DFT results

r2SCAN gives tetragonal SrPt3As (space group I4mm, no. 107) a mean atomic volume of 19.3 Å³/atom.

r2SCAN gives Mg5Zn4Sn (space group P4/mmm) a mean atomic volume of 18.6 Å³/atom.

r2SCAN predicts that CaScNi2Si4 (space group Amm2) has a mean atomic volume of 15.7 Å³/atom.

r2SCAN gives tetragonal Mg2MnPd9 (space group P4/mmm, no. 123) a mean atomic volume of 15.1 Å³/atom.

r2SCAN predicts that Cu2RuO5 (space group C2/m) has a mean atomic volume of 13.2 Å³/atom.

r2SCAN predicts that Fe2RhPt2 (space group C2/m) has a mean atomic volume of 14.0 Å³/atom.

r²SCAN+U predicts that monoclinic NaMnBrF2 (space group P21/m, no. 11) has a mean atomic volume of 17.9 Å³/atom.

r²SCAN+U predicts that monoclinic Cs2NpB2O7 (space group C2/c, no. 15) has a mean atomic volume of 17.4 Å³/atom.

r2SCAN gives orthorhombic AgBiSeF2 (space group Cmcm, no. 63) a mean atomic volume of 21.7 Å³/atom.

r2SCAN predicts that monoclinic Sr2Mg6Al (space group C2/m, no. 12) has a mean atomic volume of 27.8 Å³/atom.

r2SCAN gives orthorhombic Fe5CoPt4 (space group Pmmm, no. 47) a mean atomic volume of 13.5 Å³/atom.

r2SCAN predicts that tetragonal Mn2Pt9Al (space group P4/mmm, no. 123) has a mean atomic volume of 14.9 Å³/atom.

r2SCAN predicts that Nb5VIr2 (space group P-4m2) has a mean atomic volume of 16.5 Å³/atom.

r2SCAN predicts that hexagonal NiAl6Si2 (space group P-62m, no. 189) has a mean atomic volume of 15.2 Å³/atom.

r2SCAN predicts that monoclinic Mo2CrPd8 (space group C2/m, no. 12) has a mean atomic volume of 14.9 Å³/atom.

r2SCAN predicts that tetragonal LiAcOS (space group P4/nmm, no. 129) has a mean atomic volume of 19.0 Å³/atom.

r²SCAN+rVV10 predicts that trigonal Cs3Sb2Br6Cl3 (space group P-3m1, no. 164) has a mean atomic volume of 34.8 Å³/atom.

r2SCAN gives SrMnN2 (space group Cmce) a mean atomic volume of 14.3 Å³/atom.

r2SCAN predicts that LiBa5Nb4O15 (space group R-3m) has a mean atomic volume of 13.9 Å³/atom. Measurements on it find a volume of 13.86 Å³/atom (298 K, diffraction).

r2SCAN gives cubic Y2Ir6B (space group Fm-3m, no. 225) a mean atomic volume of 15.3 Å³/atom.

r2SCAN gives UNbB4 (space group P6/mmm) a mean atomic volume of 10.2 Å³/atom.

r²SCAN+rVV10 gives orthorhombic RbLi2Sb (space group Pmmn, no. 59) a mean atomic volume of 29.1 Å³/atom.

r2SCAN predicts that orthorhombic FeGe (space group Pnma, no. 62) has a mean atomic volume of 13.8 Å³/atom. Experimentally, FeGe (P213) has a volume of 12.89 Å³/atom (diffraction).

r²SCAN+rVV10 gives orthorhombic CsAcMnSe3 (space group Cmcm, no. 63) a mean atomic volume of 34.6 Å³/atom.